formula, symmetry, system, functional, remark, result, expt.
monoclinic BaSrCuAsO, Cm, -, GGA-PBEsol, -, E_form -1.45 eV per atom, -
monoclinic AuAg2Te2, C2/m, -, GGA-PBEsol, -, mean density of states in a window of roughly ±0.2 eV centred on E_F 0.290 states/eV per atom, -
monoclinic molybdenum diselenide, C2/m, +2.25% biaxial strain in the (100) plane, r2SCAN+rVV10, -, mean atomic volume 21.2 A^3/atom, -
orthorhombic Au2Ag6Bi, Immm, -, MACE-MPA-0 (machine-learned potential), -, mean atomic volume 19.5 A^3/atom, -
C26H17F2NO4, P-1, at 4 GPa, HISS, -, calculated lowest direct bandgap 3.808 eV, -
trigonal HfPbSi2O8, P3, -, GGA-PBEsol, -, calculated band gap 1.88 eV, -
tetragonal TaPd2Au, I4/mmm, -, GGA-PBEsol, without LO-TO splitting, highest-frequency Γ mode without LO–TO splitting 198 cm^-1, -
orthorhombic AgCu2GaS4, Pmn2_1, -3% uniaxial strain along [001], r²SCAN, -, mean atomic volume 19.1 A^3/atom, -
layered hexagonal MgMoN2, -, "+1% uniaxial strain along [11-20], other dimensions held", TASK, -, harmonic mean of the directional hole effective masses 0.395 m_e, -
orthorhombic Pb3SnSeTe2S, Pmm2, +1.6% biaxial strain in the (001) plane, HSE, -, mean atomic volume 31.5 A^3/atom, -
rhombohedral Zr2Ti5C3N4, R3m, -, PET-OMat-S (machine-learned potential), without LO-TO splitting, highest-frequency Γ mode without LO–TO splitting 682 cm^-1, -
rhombohedral PdCoNi2Si8, R-3m, at 6 GPa, GGA-PBEsol, -, mean atomic volume 13.1 A^3/atom, -
trigonal Na2BePbP2, P3m1, -, SevenNet-l3i5 (machine-learned potential), -, modulus of rigidity (Hill average) 17.50 GPa; E_Hill 45.21 GPa; stiffness matrix element C11 86.41 GPa; stiffness matrix element C12 32.26 GPa; stiffness matrix element C13 16.23 GPa; stiffness matrix element C33 45.36 GPa, -
tetragonal Nb3Si2, P4/mbm, -3% biaxial strain in the (110) plane, r²SCAN, -, strain perpendicular to the (110) plane 2.207 %, -
orthorhombic Ti8P2Sb5As, Fmm2, -, SevenNet-0 (machine-learned potential), doubtful: it relaxed to a cell whose proportions differ from the given one's by over 8%, bulk modulus B 95 GPa, -
monoclinic magnesium pyrovanadate, C2/m, -, SevenNet-0 (machine-learned potential), -, bulk modulus B 96 GPa, -
monoclinic MnAu3In, P2_1/m, -, GGA-PBEsol, -, calculated band gap 0.00 eV, -
tetragonal bismuth antimonate, I4_1/amd, -, MS0, -, mean atomic volume 16.0 A^3/atom, "BiSbO4 (C2/c): volume = 12.86 Å³/atom (293 K, diffraction)"
triclinic IBrCl2, P-1, -, PET-MAD-S 1.6+D3(BJ) (machine-learned potential), without LO-TO splitting, highest-frequency Γ mode without LO–TO splitting 307 cm^-1, -
tetragonal LiYO2, P4/nmm, -, DD-PBE0, -, calculated lowest direct bandgap 3.683 eV, -
rhombohedral barium hafnium sulfide, R-3, -, HSE, -, calculated band gap 3.51 eV, -
orthorhombic LaLu2TaO7, Cmcm, +0.75% biaxial strain in the (001) plane, r2SCAN0, -, calculated band gap 6.20 eV, -
tetragonal BaCa3Mg4P4H4, I4mm, -, GGA-PBEsol, -, modulus of rigidity (Hill average) 29.28 GPa; E_Hill 72.19 GPa; stiffness matrix element C11 99.45 GPa; stiffness matrix element C12 31.80 GPa; stiffness matrix element C13 30.30 GPa, -
tetragonal Ti4IrAl5, P4/mmm, -, LDA, doubtful: it includes the strain energy of another functional's geometry, E_form -0.51 eV per atom, -